Simulation summary

Q: What does GW (G0W0@PBE) give for 2H-SSeW?
A: The computed energy band gap is 1.14 eV.
In the lab, SSeW (P3m1) shows an optical gap of 1.9 eV (film, 1 layer, 0 K, photoluminescence).